## Hf2WPb intermetallic (P4/mmm, #123)
r²SCAN results
cell volume per atom: 20.4 Å³ per atom

## NbTi3O8 (niobium titanium oxide) (Pmm2, #25), point defect Ti_i[0], supercell size: 24 atoms
HSE results
N(E) within ~0.4 eV of EF: 0.340 states/eV per atom

## γ′-Ni3Al(311) surface (Pm-3m, #221), thickness t = 5.3 Å
vdW-DF2 results
electron work function: 4.84 eV

## LiGaS2 (lithium gallium sulfide) (I-42d, #122)
PET-MAD-S 1.6+D3(BJ) (machine-learned potential) results
cell volume per atom: 19.6 Å³ per atom
experiment: LiGaS2 (Pna21): volume 20.01 Å³/atom (diffraction)